At the PBEsol level, a free-standing 2D crystal of PbSe (+0.5% uniaxial strain in its plane, at right angles to a shortest lattice vector) shows an average nearest-neighbor distance ⟨d_NN⟩ of 2.794 angstrom, a vertical distance between the top and bottom atoms of 2.851 angstrom, a shortest Se nearest-neighbour distance of 2.794 angstrom, a distance from Se to its farthest first-shell neighbor of 3.062 angstrom and an in-plane strain perpendicular to the loading direction of -0.293 %.

At the r2SCAN level, ordered Zr0.25Ti0.75Si in Cmc21, #36 shows a distance from Zr to its farthest first-shell neighbor of 2.849 angstrom.

When InP (F-43m) is measured, the highest zone-centre phonon is 304 cm⁻¹ (at room temperature, by Raman scattering, on a single crystal). According to Vashishta (force field), InP (+3% biaxial strain in the (001) plane, other dimensions held) (remark: without LO-TO splitting) has a maximum zone-center phonon frequency (no LO-TO splitting) of 276 cm-1.

According to LDA, CuMnNi2 in Cmmm, #65 (-0.5% uniaxial strain along [100]) has a distance from Mn to its farthest first-shell neighbor of 2.477 angstrom and a mean ε_trans of 0.142 %.